γ-Ge3N4 [Fd-3m] | DFT-r2SCAN (remark: without LO-TO splitting) | highest phonon wavenumber at q = 0 (without LO–TO splitting): 853 1/cm [observed: highest zone-centre phonon 856 cm⁻¹ (powder, Raman spectroscopy)]